Calculated properties

AgPt (space group P4/mmm) by revTPSS (remark: doubtful: it includes the strain energy of another functional's geometry) -> alloy formation energy referenced to the Fm-3m phases of platinum and silver 56.53 meV per atom
CsCl-type PdCu, ε_biax = +1.5% in the (110) plane by r2SCAN meta-GGA -> atomic volume 13.4 Å3/atom; vs observed: unstrained PdCu (Pm-3m): volume 13.34 Å³/atom (diffraction)
CaGa (space group Cmcm) by r2SCAN meta-GGA -> atomic volume 26.0 Å3/atom
hexagonal tantalum diboride, P = 8 GPa by GGA-PBEsol -> phonon-limited basal-plane resistivity at 300 K 8.244 μΩ cm, electronic mean free path ℓ at 300 K 7.532 nm; vs observed: TaB2 (P6/mmm) at ambient pressure: resistivity 33 μΩ cm (298 K)
purple plague (AuAl2) (space group Fm-3m), cell parameters taken from PtAl2 by PET-OMAD-S (machine-learned potential) -> vL (polycrystal) 4.832 km/s, vt (polycrystal) 2.221 km/s, θD from elastic constants 289.3 K; vs observed: unstrained AuAl2 (Fm-3m): Debye temperature 192 K (from 197Au recoil-free fraction, Mössbauer recoil-free fraction)
wurtzite ZnO (space group P63mc) by rigid-ion Morse (force field) -> atomic volume 11.6 Å3/atom; vs observed: volume 11.90 Å³/atom (293 K, diffraction)
nickel monoboride (NiB) (space group Cmcm), ε_biax = -0.8% in the (100) plane by GGA-PBEsol -> intrinsic resistivity at 300 K 9.7 μΩ cm; vs observed: unstrained NiB (Cmcm): resistivity 50 μΩ cm (298 K)
CdZnSe2 (space group P-4m2), -3% [001] uniaxial strain by PBEsol on HSE06 bands + spin-orbit coupling -> μn (directional avg., T = 300 K) 748.9 cm² V⁻¹ s⁻¹, electron mobility along the stress direction at 300 K 723.2 cm² V⁻¹ s⁻¹, mean transverse electron mobility (⊥ to the loading axis, 300 K) 761.8 cm² V⁻¹ s⁻¹, isotropically averaged hole mobility (T = 300 K) 52.21 cm² V⁻¹ s⁻¹, μp (∥ stress, 300 K) 50.39 cm² V⁻¹ s⁻¹, average hole mobility perpendicular to the stress at 300 K 53.12 cm² V⁻¹ s⁻¹